Calculated properties

| crystal | space group | system | method | remark | result | experimental value |
|---|---|---|---|---|---|---|
| HfZrSe3Te | P3m1 | - | rev-vdW-DF2 | - | volume per atom 26.7 Å³ per atom | - |
| cubic rubidium borohydride | F-43m | - | HSE06 | - | volume per atom 14.1 Å³ per atom | - |
| HfTiNbAu | P4mm | - | r2SCAN | - | (ρλ)_ab 7.433 10⁻¹⁶ Ω m²; bulk resistivity × MFP, c direction 12.17 10⁻¹⁶ Ω m² | - |
| Ti4Ru4C3N | I4mm | - | HSE06 | - | density of electronic states g(E) within roughly 0.4 eV on either side of the Fermi level 0.410 states/eV per atom | - |
| ZrNi2Zn3 | P6/mmm | - | r2SCAN | - | volume per atom 14.0 Å³ per atom | - |
| Ag2MgGeS2Te2 | Fmm2 | - | r2SCAN+SOC | - | E_form -0.44 eV atom⁻¹ | - |
| HfZrCoNi | Amm2 | biaxially strained by -1% in the (001) plane | PBEsol | - | density of electronic states g(E) within roughly 0.2 eV on either side of the Fermi level 0.779 states/eV per atom; mean Fermi speed 3.067 10⁵ m/s; elastic strain energy 1.378 meV per atom; average of the two in-plane principal stresses (tension taken as positive) -1.466 GPa | - |
| Pb2AlTaO6 | Fm-3m | - | MS2 | doubtful: it includes the strain energy of another functional's geometry | E_form -2.21 eV atom⁻¹ | - |
| HfTiOS | P-3m1 | - | r2SCAN+SOC | - | calculated band gap 0.00 eV | - |
| MgCu2SiS4 | I-42m | under biaxial strain of +2.25% in the (001) plane, other dimensions fixed | r2SCAN+D3(BJ) | without LO-TO splitting | highest-frequency Γ mode without LO–TO splitting 485 cm⁻¹ | - |
| Ni3Sb | P63/mmc | - | PET-OMat-S (machine-learned potential) | - | maximum phonon frequency at Γ (simulation cell) 251.7 cm⁻¹ | - |
| CdP2 | Pna21 | - | HSE06 | - | volume per atom 23.5 Å³ per atom | volume = 23.07 Å³/atom (diffraction) |
| Nb6RhPt | Pm-3 | - | PET-OMAD-S (machine-learned potential) | - | E_form -0.35 eV atom⁻¹ | - |
| MgYZn2Pb | I-4m2 | - | AM05 | without LO-TO splitting | highest-frequency Γ mode without LO–TO splitting 292 cm⁻¹ | - |
| Nb4GaC2P | P-6m2 | - | r2SCAN | - | volume per atom 14.1 Å³ per atom | - |
| CaCd2C3N6 | C2/m | - | rSCAN | - | conduction-band effective mass 0.69 m₀ | - |
| ordered Sr0.2Ca0.8O | C2/m | biaxially strained by -0.8% in the (001) plane | r2SCAN | without LO-TO splitting | highest-frequency Γ mode without LO–TO splitting 480 cm⁻¹ | - |
| LiZn2AlSe4 | I-4 | - | LDA | - | harmonic mean of the directional hole effective masses 0.404 m₀ | - |
| Mo2RhNi | Pmmm | - | PBEsol | - | Poisson's ratio νH in the Hill approximation 0.300; longitudinal sound speed in the polycrystalline material 6.444 km/s; polycrystalline transverse sound velocity 3.444 km/s; θD from the mean sound velocity 480.4 K | - |
| ZrPt2S2Se4 | Cm | - | rVV10 | - | conduction-band effective mass 0.36 m₀ | - |
| In7N3Sb4 | R3 | - | HSE06 | - | E_form 0.11 eV atom⁻¹ | - |
| ordered Cd0.25Mg0.75O | Cmmm | - | vdW-DF-cx | - | E_form -2.43 eV atom⁻¹ | - |
| Mg2CuPt3Zn6 | Imm2 | - | r2SCAN | - | average nearest-neighbor distance around Cu (CN = 6) 2.615 angstrom | - |
| InLaYAl | F-43m | - | LDA | - | density of electronic states g(E) within roughly 0.2 eV on either side of the Fermi level 0.456 states/eV per atom; mean Fermi speed 4.283 10⁵ m/s | - |
| LaNiN | P4_2/mmc | - | PBEsol | - | (ρλ)_ab 31.22 10⁻¹⁶ Ω m²; bulk resistivity × MFP, c direction 30.39 10⁻¹⁶ Ω m²; Poisson's ratio νH in the Hill approximation 0.344; longitudinal sound speed in the polycrystalline material 5.244 km/s; polycrystalline transverse sound velocity 2.560 km/s; θD from the mean sound velocity 340.0 K | - |
| InGa2AlAs4 | R3m | - | r2SCAN+D3(BJ)-ATM | doubtful | average ε∞ 10.98; mean long-wavelength refractive index 3.314 | - |
| LaIrGa5 | P4/mmm | - | LDA | - | density of electronic states g(E) within roughly 0.2 eV on either side of the Fermi level 0.310 states/eV per atom | - |
| SnZnS2 | R-3m | - | PBEsol | - | c33 109.8 GPa; c44 30.18 GPa; Poisson's ratio νH in the Hill approximation 0.356; longitudinal sound speed in the polycrystalline material 4.536 km/s; polycrystalline transverse sound velocity 2.146 km/s; θD from the mean sound velocity 266.8 K | - |
| YZr3N4 | Cmmm | - | r2SCAN | - | volume per atom 12.6 Å³ per atom | - |
| cinnabar (mercury sulfide) | - | - | r2SCAN+D3(BJ) | - | unit cell dimension a 4.184 angstrom; c lattice constant 9.556 angstrom; crystal density 7.999 g cm⁻³; mean distance to the closest neighbouring atom 2.388 angstrom; min. Hg–1NN distance 2.388 angstrom; longest Hg–neighbour distance in the first coordination sphere 2.388 angstrom | a = 4.16, c = 9.52 Å (cinnabar type (B9)), density = 8.09 g/cm³ (cinnabar) |
| ordered TaZrGe0.5Si0.5 | P4mm | - | HSE06 | - | softest optical mode frequency at q = 0 (negative if unstable) 29.30 cm⁻¹ | - |
| B2 iron monosilicide | - | under biaxial strain of +2% in the (110) plane, other dimensions fixed | TM | doubtful | mean Fermi speed 1.678 10⁵ m/s | - |